According to hybrid DFT (HSE06), PbCl<sub>2</sub>F (I4/mmm) has an energy of formation of -1.25 eV per atom.
At the PET-OMAD-S (machine-learned potential) level, SnGe3C6 (I-4m2) shows a bulk modulus of 176 GPa.
At the DFT (r2SCAN) level, Ag<sub>3</sub>InP<sub>2</sub>O<sub>8</sub> (C2/m) ((001) biaxial strain, ε = -1.5%) (remark: doubtful) shows a hole mass (harmonic mean over directions) of 3.593 m_e.
At the BLYP level, intermetallic Ag<sub>8</sub>Al<sub>3</sub>Ga<sub>3</sub> (Pm) (Pm configuration, 29% heteroatomic pairs) shows a density of states within about 0.4 eV of the Fermi level of 0.290 states/eV per atom.
According to MACE-MPA-0 (machine-learned potential), intermetallic Ti<sub>5</sub>MoRu<sub>4</sub> (P4/mmm) has a lowest optical phonon at the zone centre (negative if imaginary) of 60.51 cm⁻¹.
According to MACE-MPA-0 (machine-learned potential), Cu<sub>2</sub>AgAsSeS<sub>3</sub> (Cm) has a lowest optical phonon at the zone centre (negative if imaginary) of 42.33 cm⁻¹.
According to DFT-PBEsol, intermetallic K<sub>4</sub>CdZnSn<sub>2</sub> (C2/m) (C2/m configuration, 33% heteroatomic pairs) (remark: doubtful: the gap is so narrow that the bands may be crossed or inverted) has a calculated band gap of 0.10 eV.
According to hybrid DFT (HSE06), V<sub>3</sub>SiO (Cmcm) has a volume of 11.1 Å³ per atom.
At the vdW-DF2 level, intermetallic TiTcPtAl (F-43m) shows a shear modulus (Hill average) of 96.43 GPa, a Young's modulus (Hill average) of 245.6 GPa, an elastic constant C11 of 311.3 GPa, an elastic constant C12 of 115.6 GPa, an elastic constant C44 of 95.51 GPa and a Poisson's ratio (Hill average) of 0.274.
Measurements on P (A17, Cmce) at ambient pressure find a band gap of 0.3 eV. At the DFT (r2SCAN) level, elemental phosphorus (P) (Immm) (at a pressure of 4 GPa) shows a calculated band gap of 0.00 eV.
At the PET-MAD-S 1.6+D3(BJ) (machine-learned potential) level, the cesium lithium palladium hydride Cs<sub>3</sub>LiPd<sub>2</sub>H<sub>4</sub> (Amm2) shows an energy of formation of -0.19 eV per atom.
According to hybrid DFT (HSE06), Zr4PdPtNi2Si4 (Pm) has a density of 7.130 g/cm³, a mean distance to the nearest neighbour of 2.525 Å, a lattice constant a of 7.264 Å, a lattice constant b of 4.194 Å, a lattice constant c of 7.267 Å and a β of the conventional cell of 109.5 °.
At the DFT-PBEsol level, Bi2TaVO8 (P2/c) shows an energy of formation of -2.10 eV per atom.
At the DFT-PBEsol level, intermetallic V<sub>2</sub>Pt<sub>3</sub>Zn (P4/mmm) ((110) biaxial strain, ε = -0.8%) shows a volume of 13.7 Å³ per atom.
At the DFT-PBEsol level, NpSbTe (P4/nmm) shows a net moment of 1.24 μB per atom.
According to MS1, the rubidium tantalum telluride Rb<sub>3</sub>TaTe<sub>4</sub> (I-43m) ((001) biaxial strain, ε = +1.2%) has a calculated smallest direct gap of 1.628 eV.
At the DFT (r2SCAN) level, intermetallic Ti<sub>2</sub>WMoCo<sub>8</sub> (P3m1) (at a pressure of 3 GPa) shows a net moment of 0.87 μB per atom.
According to hybrid DFT (HSE06), NiAgCu6 (Pmm2) (+2% biaxial strain in the (010) plane) has a volume of 12.9 Å³ per atom.
According to rev-vdW-DF2, C2GeSi (R3m) (-3% biaxial strain in the (0001) plane, other dimensions held) has a density of states within about 0.2 eV of the Fermi level of 0.212 states/eV per atom, an energy relative to the unstrained cell of 29.11 meV/atom and a mean in-plane stress, positive in tension of -13.39 GPa.
At the PBEsol+DMFT level, PdHF<sub>6</sub> (C2/m) shows a largest lasting moment of a d shell in the paramagnet of 0.584 μB and a largest instantaneous moment of a d shell of 1.328 μB.
At the r2SCAN-L level, YNiGeSi (Cmcm) shows a density of states within about 0.2 eV of the Fermi level of 0.357 states/eV per atom.
At the DFT-PBEsol level, intermetallic TaNbMo<sub>2</sub> (Pmmm) shows a bulk modulus of 237 GPa.
According to r2SCAN+rVV10, intermetallic Ta<sub>6</sub>MoW<sub>4</sub>Ru (Imm2) has a density of states within about 0.4 eV of the Fermi level of 0.540 states/eV per atom.
At the DFT-PBEsol level, intermetallic CuNi (Pmma) shows a volume of 10.8 Å³ per atom.
As measured, unstrained FePt3 (Pm-3m) has an ordered moment of 3.3 μB (for Fe, neutron diffraction). At the SCAN+rVV10 level, L12 FePt3 (Pm-3m) (+1.6% biaxial strain in the (001) plane) (remark: not the ground state) shows a density of states within about 0.2 eV of the Fermi level of 0.806 states/eV per atom, a mean Fermi velocity of 4.166 10⁵ m/s, a spin polarisation near the Fermi level of -19.85 %, a largest spin moment on one atom of 3.521 μB, an energy relative to the unstrained cell of 6.927 meV/atom and a mean in-plane stress, positive in tension of 4.715 GPa.
At the HSE12s+SOC level, the indium telluride In<sub>7</sub>Te (Fm-3m) (-0.8% [111] uniaxial strain) (remark: doubtful) shows a density of states within about 0.2 eV of the Fermi level of 0.406 states/eV per atom.
At the PBEsol+DMFT level, MoAlF6 (Fm-3m) shows a largest lasting moment of a d shell in the paramagnet of 2.880 μB and a largest instantaneous moment of a d shell of 2.961 μB.
At the DFT (r2SCAN) level, CoNiAgSb4 (C2/m) (-1% biaxial strain in the (010) plane) shows a density of states within about 0.4 eV of the Fermi level of 0.503 states/eV per atom.
At the MACE-MPA-0 (machine-learned potential) level, intermetallic Sc<sub>3</sub>IrCu<sub>2</sub>Al<sub>3</sub> (P-62m) shows a bulk modulus of 90 GPa.
At the DFT-PBEsol level, Ge<sub>2</sub>Si<sub>2</sub>C (Imm2) shows a volume of 16.9 Å³ per atom.
At the r2SCAN+rVV10 level, Bi3SbS3Te3 (Pm) shows a volume of 30.1 Å³ per atom.
According to OFR2, InSbSSe<sub>2</sub> (P3m1) (+0.5% [11-20] uniaxial strain) has a mean electron mass of 0.17 electron masses.